DFT results

trigonal CdSb2 (P-3m1, no. 164) was studied in r2SCAN meta-GGA, where its volume equals 28 Å³/atom.
Within HSE06 hybrid DFT, tetragonal Ti8Fe6IrPt (I4/mmm, no. 139) (-1% isotropic strain within the (110) plane) is found to have a volume of 13 Å³/atom.
monoclinic In2Ga2GeO8 (C2/m, no. 12) (-2% isotropic strain within the (001) plane) was studied in MACE-MPA-0 (machine-learned potential), where its volume equals 13 Å³/atom.
Within r2SCAN+D3(BJ)-ATM, monoclinic C12H16CdN2O8 (C2/m, no. 12) is found to have a volume of 9 Å³/atom. When C12H16CdN2O8 (C2/m) is measured, the volume is 9.86 Å³/atom (293 K, diffraction).
Within DFT (PBEsol), triclinic Li4MnVP3O12 (P1, no. 1) is found to have a volume of 11 Å³/atom.
Within r2SCAN meta-GGA, Nb3Mo5 (P4/mmm) is found to have a volume of 16 Å³/atom.
hexagonal Ta4ZnPbC2 (P-6m2, no. 187) was studied in r2SCAN meta-GGA, where its volume equals 15 Å³/atom.
Within SevenNet-0+D3(BJ) (machine-learned potential), CS2 (Pnma) (remark: doubtful: it relaxed to a cell whose proportions differ from the given one's by over 8%) is found to have a volume of 29 Å³/atom.
Within HSE06+D3, orthorhombic GeH3Cl (chlorogermane) (Cmc21, no. 36) is found to have a volume of 17 Å³/atom.
trigonal Cd2Zn4SeTe5 (P3m1, no. 156) was studied in HSE06 hybrid DFT, where its volume equals 30 Å³/atom.
Within r2SCAN meta-GGA, orthorhombic AuCu2GaTe4 (Pmm2, no. 25) is found to have a volume of 27 Å³/atom.
orthorhombic Mg2NiS4 (Imma, no. 74) was studied in BEEF-vdW, where its volume equals 19 Å³/atom.
Within rev-vdW-DF2, trigonal MoZrVS6 (P3m1, no. 156) is found to have a volume of 19 Å³/atom.
Rb4LiI5 (Immm) was studied in PET-OMat-S+D3(BJ) (machine-learned potential), where its volume equals 44 Å³/atom.
Within HSE06+D3(BJ), triclinic C8H12S4 (P-1, no. 2) is found to have a volume of 11 Å³/atom.
Within DFT (PBEsol), CuSnSb2 (I-42d) (-0.75% biaxial strain in the (001) plane) is found to have a volume of 29 Å³/atom.
antiferrodistortive strontium titanate was studied in AM05, where its volume equals 12 Å³/atom. When it is measured, the volume is 11.84 Å³/atom (diffraction).
Within SevenNet-l3i5 (machine-learned potential), rhombohedral Rh3Ag2 (R-3m, no. 166) is found to have a volume of 16 Å³/atom.
Within DFT (PBEsol), tetragonal Rh8Au (I4/mmm, no. 139) (-1% isotropic strain within the (001) plane) is found to have a volume of 14 Å³/atom.
marcasite FeS2 (Pnnm) was studied in r2SCAN meta-GGA, where its volume equals 13 Å³/atom. As measured, it has a volume of 13.61 Å³/atom (diffraction).
Within HSE06 hybrid DFT, Sn5SSe3Te (I4mm) (+2% uniaxial strain along [001]) is found to have a volume of 29 Å³/atom.
Within PET-OMat-S (machine-learned potential), GdCuSTe (R-3m) (-0.5% uniaxial strain along [0001]) is found to have a volume of 24 Å³/atom.
Within rVV10, rhombohedral ZrTeFI (R3m, no. 160) (R3m site ordering, fraction of unlike pairs = 40%) is found to have a volume of 26 Å³/atom.
cubic NaAg2AlCl6 (Fm-3m, no. 225) was studied in HSE06 hybrid DFT, where its volume equals 24 Å³/atom.